First-principles data

According to r2SCAN meta-GGA, tetragonal MgZn4SSe4 (space group I-4m2, no. 119) (fixed CdZn4SSe4 cell) has a softest optical mode frequency at q = 0 (negative if unstable) of 50.45 cm-1.
At the BEEF-vdW level, tetragonal LaAsO4 (space group I4_1/a, no. 88) shows a computed energy band gap of 3.8 eV.
At the r2SCAN meta-GGA level, InAl3P3As (space group Pmm2) (at 1.5 GPa) shows a distance from P to its farthest first-shell neighbor of 2.518 Å and a volume strain εV of -1.766 %.
At the DFT (PBEsol) level, rhombohedral Zn7S5Te2 (space group R3m, no. 160) shows an average volume per atom of 22 Å³/atom.
At the r2SCAN meta-GGA level, antiperovskite Mg3NSb (P = 5 GPa) shows an average volume per atom of 16 Å³/atom.
At the CHGNet 0.3.0 (machine-learned potential) level, hexagonal SiGe (space group P6_3/mmc, no. 194) (remark: doubtful: it relaxed to a cell whose proportions differ from the given one's by over 8%) shows an average volume per atom of 18 Å³/atom.
At the SCAN0 level, Y2Se3 (space group C2/m) (+1.5% biaxial strain in the (001) plane) shows a computed Eg (direct) of 3.484 eV.
At the HSE06 hybrid DFT level, tetragonal TiNbNi (space group I4mm, no. 107) (remark: doubtful: it includes the strain energy of another functional's geometry) shows a formation enthalpy of -0.2 eV per atom.
At the DFT (PBEsol) level, cubic PtSi2 (space group Fm-3m, no. 225) shows an average volume per atom of 16 Å³/atom.
According to HSE06+BSE, monoclinic LaLuY2O6 (space group Pm, no. 6) has a 589 nm refractive index with excitonic contributions included of 2.150.
According to r2SCAN meta-GGA, Al3Ge (space group Fm-3m) has a theoretical density of 3.776 g/cc, an average distance from each atom to its closest neighbor of 2.799 Å, a lattice constant a of 6.464 Å and a mean Al-site bond distance (CN = 8) of 2.799 Å.
According to PBEsol+DMFT, orthorhombic CuSiSO2 (space group Pmc2_1, no. 26) (P = 4 GPa) has a largest persistent d-electron local moment in the paramagnet of 0.048 Bohr magnetons, a maximum equal-time d-shell moment of 0.407 Bohr magnetons and a quasiparticle mass enhancement factor m*/mb of 1.026.
At the HSE06 hybrid DFT level, SrMgTiPt2 (space group I-4m2) shows a N(E) within ~0.2 eV of EF of 0.587 states/eV per atom, a Hill shear modulus of 29.53 GPa, an isotropic Young's modulus in the Voigt–Reuss–Hill (VRH) scheme of 79.99 GPa, an elastic stiffness coefficient c11 of 126.2 GPa, an elastic stiffness coefficient c12 of 66.88 GPa and an elastic stiffness coefficient c13 of 75.04 GPa.
At the PET-OMat-S (machine-learned potential) level, tetragonal TiMoRu3Co3 (space group P4mm, no. 99) (remark: without LO-TO splitting) shows a highest Γ-point phonon frequency of 236 cm-1.
At the HSEsol level, tetragonal ZrHf3N4 (space group I4/mmm, no. 139) shows a N(E) within ~0.2 eV of EF of 0.259 states/eV per atom.
According to r2SCAN meta-GGA, monoclinic GePb4C (space group Cm, no. 8) has a computed energy band gap of 0.0 eV.
According to HSE06 hybrid DFT, Zn4SSe2Te (space group P-4m2) has an average electron effective mass of 0.14 m₀.
According to HSE06 hybrid DFT, rhombohedral InAlSb2 (space group R3m, no. 160) (+0.8% [11-20] uniaxial strain) has a computed energy band gap of 1.0 eV.
At the PET-OMAD-S (machine-learned potential) level, tetragonal Hg2STe (space group I-42d, no. 122) shows an average volume per atom of 30 Å³/atom.
At the LDA (VWN) level, tetragonal BaCuInSi2 (space group I-4m2, no. 119) shows a N(E) within ~0.2 eV of EF of 0.206 states/eV per atom.
At the HSE06 hybrid DFT level, monoclinic InAl3P2SbAs (space group Cm, no. 8) shows a theoretical density of 3.874 g/cc, an average distance from each atom to its closest neighbor of 2.465 Å, a lattice constant a of 8.171 Å, a cell length b of 8.216 Å, a c-axis lattice parameter of 5.802 Å and a β angle of the conventional unit cell of 90.23 degrees.
At the HSE06 hybrid DFT level, tetragonal Hg2GeTe4 (space group I-4, no. 82) shows a computed energy band gap of 0.8 eV. In experiments on it, the band gap is 0.4 eV (polycrystal, Goldsmid-Sharp estimate from the measured Seebeck maximum).
According to rev-vdW-DF2, 1T-HfSe2 (space group P-3m1, no. 164) has a maximum zone-centre vibrational frequency of the computational cell of 214.9 cm-1.
According to r2SCAN meta-GGA, cubic VInF3 (space group Pm-3m, no. 221) (under biaxial strain of -1% in the (111) plane) has an average volume per atom of 14 Å³/atom.